DFT results

compound & symmetry & case & theory & remark & result & experiment \\
\hline
ordered In0.75Ga0.25P0.75Sb0.25 & Pm, No. 6 & neutral antimony on the indium site (next to 3 P and 1 Sb), 32 atoms per supercell & PBEsol & - & theoretical HOMO-LUMO energy gap ΔEHL 0.000 eV & - \\
MgCuAl2 & Cmcm & neutral Al vacancy, 32-atom cell & r2SCAN & - & near-Fermi-level density of states (DOS, window half-width ≈ 0.4 eV) 0.288 states/eV per atom & - \\
PdNiIn3 & P3m1 & (11-20) surface, 6.7 Å film & PBE & doubtful: it includes the strain energy of another functional's geometry & surface energy per unit area 0.9 J/m2 & - \\
TlPb & R-3m, No. 166 & - & optB88-vdW & - & near-Fermi-level density of states (DOS, window half-width ≈ 0.4 eV) 0.507 states/eV per atom & - \\
Bi3Sb3SeS2Te6 & Cm, No. 8 & - & MACE-MPA-0+D3(BJ) (machine-learned potential) & - & atomic volume 30 A^3/atom & - \\
lithium nitride hydride & I41/a, No. 88 & - & PBEsol & - & theoretical band gap 1.9 eV & - \\
CoNi6 & C2/m, No. 12 & - & MEAM (force field) & without LO-TO splitting & top zone-centre optical mode 291 cm^-1 & - \\
orthorhombic tin selenide & Pnma, No. 62 & two-dimensional (2D) nanosheet, layer count 1 & rVV10 & - & electron affinity (EA) 3.5 eV & SnSe (orthorhombic (GeS-type, Pnma)): electron affinity 4.03 eV ((100) face, photoemission plus optical absorption) \\
CrNbS4 & Cm, No. 8 & two-dimensional (2D) nanosheet, 2L & PBE & - & work function Φ 6.0 eV & - \\
Heusler Co2MnGa & - & neutral cobalt on the gallium site, 32 atoms per supercell & PBEsol & - & near-Fermi-level density of states (DOS, window half-width ≈ 0.4 eV) 0.757 states/eV per atom; spin polarization near the Fermi level 27.07 %; total magnetic moment per cell 37.97 Bohr magnetons; maximum site-projected spin moment 2.657 Bohr magnetons & - \\
Ag3In & C2/m, No. 12 & - & PBE & - & lattice parameter a 12.63 angstrom; length of lattice vector b 3.143 angstrom; c lattice constant 10.04 angstrom; density 9.367 g/cm3; average nearest-neighbor distance ⟨dNN⟩ 2.911 angstrom; lattice angle β of the conventional cell 128.7 ° & - \\
zinc-blende gallium phosphide(110) surface & F-43m, No. 216 & 11.7 Å thick layer & r2SCAN & - & electron affinity (EA) 4.1 eV & electron affinity 3.74 eV ((110) face, photoemission ionisation energy less the band gap) \\